{"formula": "TaMo7", "sg": "P4/mmm", "xc": "PET-MAD-S 1.6 (machine-learned potential)", "remark": "without LO-TO splitting", "top zone-centre optical mode [cm^-1]": 223}
{"formula": "In7P4As3", "sg": "R3m", "case": "R3m order with 29% unlike pairs", "xc": "revPBE0", "calculated VBM–CBM gap [eV]": 1.5}
{"formula": "CaLi4As2", "sg": "R-3m", "xc": "HSE", "calculated Eg (direct) [eV]": 2.465, "direction-averaged hole mass mh (harmonic mean) [m0]": 0.340}
{"formula": "NaYIn2Br6", "sg": "R3", "xc": "WC", "electron effective mass [m0]": 1.19}
{"formula": "Mg2HgO3", "sg": "C2/m", "xc": "r²SCAN", "remark": "doubtful", "calculated Eg (direct) [eV]": 0.363}
{"formula": "Zr4FeN2", "sg": "Cmcm", "case": "spins ferromagnetic", "xc": "GGA-PBEsol", "remark": "doubtful", "max. atomic spin moment ms [μ_B]": 0.128}
{"formula": "NbCuAl", "sg": "Imma", "xc": "HSE", "cell volume per atom [Å3/atom]": 15}
{"formula": "Ag3InP2O8", "sg": "C2/m", "case": "+1.5% biaxial strain in the (001) plane", "xc": "DSH", "calculated Eg (direct) [eV]": 4.688}
{"formula": "Pd6NiAl2", "sg": "Fmmm", "xc": "OFR2", "remark": "doubtful: it includes the strain energy of another functional's geometry", "heat of formation [eV/atom]": -0.5}
{"formula": "O (oxygen)", "sg": "P4_2/mnm", "xc": "r²SCAN+D3(BJ)+SOC", "net magnetization [μ_B/atom]": 1.0}
{"formula": "rock-salt zirconium(III) nitride", "sg": "Fm-3m", "xc": "DFT-LDA", "heat of formation [eV/atom]": -2.2, "observed": "formation enthalpy = -365.3 kJ/mol, or -1.893 eV/atom (298 K, NIST-JANAF thermochemical tables)"}
{"formula": "PbHg3S2Se2", "sg": "Pmm2", "case": "Aem2 order", "xc": "DFT-LDA", "remark": "doubtful: it includes the strain energy of another functional's geometry", "heat of formation [eV/atom]": -0.3}
{"formula": "NbS2H", "sg": "R3m", "xc": "HSE06+D3(BJ)", "bulk elastic modulus [GPa]": 74}
{"formula": "LaAu2Li2", "sg": "I4/mmm", "xc": "r²SCAN+D3(BJ)", "D(E) averaged from about 0.2 eV below to about 0.2 eV above EF [states/eV per atom]": 0.456}
{"formula": "Rb2LiAuH6", "sg": "I4/mmm", "case": "-1% uniaxial strain along [100]", "xc": "GGA-PBEsol", "remark": "doubtful: two programs disagree under PBEsol", "electron effective mass [m0]": 0.76}
{"formula": "TiFe2In", "sg": "P4/mmm", "xc": "rVV10", "D(E) averaged from about 0.2 eV below to about 0.2 eV above EF [states/eV per atom]": 0.856, "avg. Fermi velocity vF [10⁵ m/s]": 1.892, "spin polarization near the Fermi level [%]": -63.14, "Hill-averaged shear modulus GH [GPa]": 77.45, "Young's modulus (Voigt–Reuss–Hill average) [GPa]": 197.7, "elastic modulus C11 [GPa]": 267.0}
{"formula": "LaScAl2O6", "sg": "P-3m1", "case": "+1.5% uniaxial strain along [11-20], other dimensions held", "xc": "GGA-PBEsol", "threshold energy for strong absorption (10 per micrometer) [eV]": 4.198, "R at 589 nm [%]": 13.35, "n at 589 nm": 2.151, "k (589 nm)": 0.000, "n at 193 nm": 2.327, "k (193 nm)": 1.085}
{"formula": "Al7N2P5", "sg": "I-4m2", "case": "on the lattice of Ga7N2P5", "xc": "r²SCAN", "threshold energy for strong absorption (10 per micrometer) [eV]": 3.112, "R at 589 nm [%]": 25.12, "n at 589 nm": 3.006, "n at 193 nm": 1.961, "k (193 nm)": 2.759}
{"formula": "C5RuSe5", "sg": "C2/c", "case": "at 2 GPa", "xc": "r²SCAN+rVV10+SOC", "cell volume per atom [Å3/atom]": 22}
{"formula": "β-trigermanium tetranitride", "case": "+3.6% shear strain between [1-100] and [11-20]", "xc": "DD-r²SCANH", "calculated Eg (direct) [eV]": 4.344}
{"formula": "Mg2Cd6S7Se", "sg": "P3m1", "xc": "GGA-PBEsol", "threshold energy for strong absorption (10 per micrometer) [eV]": 2.948, "R at 589 nm [%]": 20.64, "n at 589 nm": 2.637, "k (589 nm)": 0.250, "n at 193 nm": 2.342, "k (193 nm)": 1.781}
{"formula": "Li2Cu2CrTe4", "sg": "C2/m", "xc": "r²SCAN", "net magnetization [μ_B/atom]": 0.3}
{"formula": "Au2CO3", "sg": "P2_1/m", "xc": "GGA-PBEsol", "electron effective mass [m0]": 0.91}
{"formula": "NiSbSe4", "sg": "C2/m", "case": "at 2 GPa", "xc": "MS-B86bl", "calculated VBM–CBM gap [eV]": 0.0}
{"formula": "TaPd6Sb", "sg": "P4/mmm", "xc": "optB86b-vdW", "remark": "doubtful: it includes the strain energy of another functional's geometry", "heat of formation [eV/atom]": -0.4}
{"formula": "Mg2CdZnS4", "sg": "Cm", "xc": "rSCAN", "direction-averaged hole mass mh (harmonic mean) [m0]": 0.534}
{"formula": "PtNb2S6", "sg": "C2/m", "xc": "r²SCAN+D3(BJ)", "minimum distance from Nb to its nearest neighbors [Å]": 2.476, "distance from niobium to the furthest atom in its first coordination sphere [Å]": 2.607}
{"formula": "TiCo2", "sg": "I41/amd", "xc": "SOGGA", "remark": "doubtful: it includes the strain energy of another functional's geometry", "heat of formation [eV/atom]": -0.3}
{"formula": "Y5ScPt3Pd3", "sg": "Imm2", "xc": "GGA-PBEsol", "cell volume per atom [Å3/atom]": 20}
{"formula": "SiSn", "sg": "P6_3mc", "xc": "HSE", "threshold energy for strong absorption (10 per micrometer) [eV]": 2.246, "R at 589 nm [%]": 40.39, "n at 589 nm": 4.471, "k (589 nm)": 0.261, "n at 193 nm": 0.925, "k (193 nm)": 2.582}
{"formula": "KBaHgSb", "sg": "P-43m", "xc": "HSE", "median energy of optical excitations [eV]": 2.389}
{"formula": "Cr3Ni", "sg": "Pm-3n", "case": "-1% biaxial strain in the (001) plane", "xc": "PET-OMat-S (machine-learned potential)", "cell volume per atom [Å3/atom]": 11}